{"compound": "ordered MnSe0.5Te0.5", "space_group": "P-6m2", "method": "r²SCAN", "magnetization M [μB/atom]": 0.00}
{"compound": "HfCoNiSi2", "space_group": "I-4m2", "system": "sheared by +3.6% between the [001] and [110] axes", "method": "PBE", "magnetization M [μB/atom]": 0.15}
{"compound": "Cr3Se4", "system": "2D sheet, uniaxial strain of +1% parallel to the shortest primitive vector", "method": "PW91", "magnetization M [μB/atom]": 1.43}
{"compound": "LiTiC2O6", "space_group": "R32", "method": "PBE", "magnetization M [μB/atom]": 0.10}
{"compound": "FeZnTe2", "space_group": "P-4m2", "system": "+3.6% uniaxial strain along [110]", "method": "rev-vdW-DF2", "magnetization M [μB/atom]": 0.00}
{"compound": "LaRu3Pb2", "space_group": "P6/mmm", "system": "at 6 gigapascals", "method": "r²SCAN", "magnetization M [μB/atom]": 0.22}
{"compound": "CoNiCu", "space_group": "C2", "method": "r²SCAN+rVV10", "magnetization M [μB/atom]": 0.83}
{"compound": "chromium silicon telluride (CrSiTe3)", "system": "2D sheet", "method": "PBEsol", "magnetization M [μB/atom]": 0.60}
{"compound": "full-Heusler Ni2MnSb", "method": "r²SCAN", "magnetization M [μB/atom]": 1.08, "lab value": "saturation moment per atom = 0.925 μB (low-temperature magnetization)"}
{"compound": "Fe2PtPd", "space_group": "P4/mmm", "system": "-3% biaxial strain in the (100) plane, other dimensions held", "method": "optB86b-vdW", "magnetization M [μB/atom]": 1.59}
{"compound": "MnFe3", "space_group": "P4/mmm", "method": "r²SCAN", "magnetization M [μB/atom]": 1.91}
{"compound": "MgNiO2", "space_group": "R-3m", "system": "-1.2% biaxial strain in the (0001) plane", "method": "PBEsol", "magnetization M [μB/atom]": 0.00}
{"compound": "LiCuPO4", "space_group": "R-3", "method": "PBE", "remark": "not the ground state", "magnetization M [μB/atom]": 0.00}
{"compound": "MnPtNi", "space_group": "P3m1", "method": "r²SCAN", "remark": "not the ground state", "magnetization M [μB/atom]": 1.62}
{"compound": "L10 NiFe", "system": "relaxed from Cmmm", "method": "PBEsol", "magnetization M [μB/atom]": 1.62, "lab value": "NiFe (alloy, Fm-3m): saturation moment per atom = 1.64 μB (magnetic induction)"}
{"compound": "ZrVSe2Te2", "space_group": "Pm", "system": "sheared by +6.75% between the [010] and [001] axes", "method": "r²SCAN+rVV10", "magnetization M [μB/atom]": 0.23}